Computed values

HSE run on chalcopyrite lithium indium telluride (I-42d, No. 122) finished: calculated least direct gap = 2.28 eV, density = 4.68 g/cm³, energy above competing phases = -62 meV/atom [expt.: band gap = 1.5 eV (tetragonal, direct), density = 4.87 g/cm³ (tetragonal)]
PBE0 run on BaThO3 (Imma) finished: calculated least direct gap = 5.85 eV, density = 7.61 g/cm³, energy above competing phases = 18 meV/atom [expt.: BaThO3 (phase not stated): density = 7.66 g/cm³]
r²SCAN+U run on CaMoF6 (P4_2/nnm, No. 134) finished: calculated least direct gap = 1.94 eV
HSE run on Rb2Pb2Se3 (I213) finished: calculated least direct gap = 2.07 eV
HSE run on CaMg2Bi2 (P-3m1, No. 164) finished: calculated least direct gap = 1.12 eV
HSE run on Rb2HgSiTe4 (I-42m, No. 121) finished: calculated least direct gap = 1.90 eV, density = 5.19 g/cm³, energy above competing phases = 7 meV/atom
r²SCAN+rVV10 run on cubic perovskite AgNiF3 finished: calculated least direct gap = 1.42 eV
r²SCAN run on iron(III) oxide (Fe2O3) (C2/m, No. 12) finished: calculated least direct gap = 0.88 eV [expt.: Fe2O3 (corundum, R-3c): smallest direct gap = 2.58 eV (photoelectrochemical spectral response)]
r²SCAN+D4 run on Bi5Al3Br12 (R32, No. 155) finished: calculated least direct gap = 1.91 eV
HSE run on β-SrBr2 (Fm-3m) finished: calculated least direct gap = 5.62 eV
HSE run on BaCd2P2 (P-3m1, No. 164) finished: calculated least direct gap = 1.48 eV [expt.: band gap = 1.46 eV (powder, photoluminescence)]
HSE06+D3 run on InTaOBr4 (C2, No. 5) finished: calculated least direct gap = 1.92 eV, density = 5.74 g/cm³, energy above competing phases = 31 meV/atom